Crystal	Symmetry	System	Functional	Remark	Result	expt.
Pd2TeSeS2	Pc, monoclinic	+3.6% uniaxial strain along [001]	r2SCAN	doubtful	lattice constant c 8.614 Å	-
Ga4TeSeS2	P3m1, trigonal	-	SevenNet-l3i5+D3(BJ) (machine-learned potential)	-	volume 24.7 Å³ per atom	-
V7Ru6C8	P6/m, hexagonal	-	PBE	-	formation energy 0.15 eV per atom	-
Ba2ZrTiO6	P4/mmm, tetragonal	-1% biaxial strain in the (001) plane	PBE	-	calculated band gap 2.20 eV	unstrained Ba2ZrTiO6 (alloy, Pm-3m): band gap = 3.3 eV (diffuse reflectance)
hcp copper	-	+1% uniaxial strain along [11-20]	PBE	-	lattice constant c 4.188 Å; density 8.760 g/cm³; mean distance to the nearest neighbour 2.568 Å; shortest distance from Cu to its first shell of neighbours 2.568 Å; longest distance from Cu to its first shell of neighbours 2.597 Å; mean transverse strain -0.339 %	unstrained Cu (ccp, Fm-3m): density = 8.94 g/cm³ (293 K)
HfGe4SiN8	R3m, rhombohedral	+1.6% biaxial strain in the (10-10) plane	PBE+rVV10L	-	energy relative to the unstrained cell 6.818 meV/atom; mean in-plane stress, positive in tension 6.464 GPa	-
TaNb5P6	Imm2, orthorhombic	-2.4% biaxial strain in the (010) plane	PBE	-	lattice constant a 3.260 Å; lattice constant b 10.25 Å; lattice constant c 11.15 Å; density 7.413 g/cm³; mean distance to the nearest neighbour 2.514 Å; shortest distance from Ta to its first shell of neighbours 2.527 Å	-
HfZrS4	P-4m2	-	PBE	-	formation energy -1.49 eV per atom	-
HfSSe	P3m1, trigonal	-1% biaxial strain in the (0001) plane	MS2	-	calculated smallest direct gap 1.664 eV	-
MnHfO3	R3c, rhombohedral	-	PBE	-	largest spin moment on one atom 4.369 μB	-
full-Heusler VMn2Si	-	-	MACE-MPA-0 (machine-learned potential)	-	bulk modulus 231 GPa	-
Li2TaNbO6	C2/m, monoclinic	-1.2% uniaxial strain along [100]	PBEsol	-	longest distance from Nb to its first shell of neighbours 2.039 Å; mean transverse strain 0.252 %	-
RbPb2O6I	Fm-3m, cubic	-	optB88-vdW	-	electron effective mass 0.39 electron masses	-
KIn2Cl3	Immm, orthorhombic	-	r2SCAN	-	lowest optical phonon at the zone centre (negative if imaginary) -80.06 cm⁻¹; mean electronic relative permittivity 3.980; long-wavelength refractive index (mean over directions) 1.995	-
ZnInAlO4	R3m, rhombohedral	-	PBE	-	density 5.537 g/cm³; mean distance to the nearest neighbour 1.969 Å; lattice constant a 3.295 Å; lattice constant c 25.96 Å; mean distance from the Zn site to its 4 nearest neighbours 2.004 Å	-
VCuBr2F	P2/m, monoclinic	-	r2SCAN	-	magnetic moment 0.60 μB per atom	-